DFT results

monoclinic LaInO3 (space group P21/m) by DFT-LDA => volume 15.6 Å³/atom [lab value: LaInO3 (Pnma): volume = 13.97 Å³/atom (295 K, diffraction)]
monoclinic GaAl6Sb3As4 (space group C2/m) by PET-OMat-S (machine-learned potential) => volume 21.1 Å³/atom
B19 VPt by mBEEF => volume 13.7 Å³/atom [lab value: VPt (P4/mmm): volume = 14.08 Å³/atom (diffraction)]
tetragonal Ta4CoP (space group I422) by DFT (PBEsol) => volume 15.1 Å³/atom
hexagonal Nb4VCN4 (space group P-6m2) by HSE12s+SOC => volume 10.3 Å³/atom
InGaAlP3 (space group Cc) by DFT (PBEsol) => volume 21.8 Å³/atom
trigonal La3LuO6 (space group P3m1) by HSE06 hybrid DFT => volume 15.5 Å³/atom
monoclinic Y2ZrZn3 (space group C2/m) by r2SCAN meta-GGA => volume 21.1 Å³/atom
tetragonal Cd2STe (space group P-4m2), uniaxial [100] strain of +1.2% by DFT (PBEsol) => volume 29.3 Å³/atom
tetragonal Ca2InGaN2 (space group P4mm), under 9 GPa by PET-OMat-S (machine-learned potential) => volume 15.8 Å³/atom
trigonal Sn2SiC (space group P3m1) by DFT-LDA => volume 20.3 Å³/atom
Mg2Y3Lu (space group P4/mmm) by HSE06 hybrid DFT => volume 29.4 Å³/atom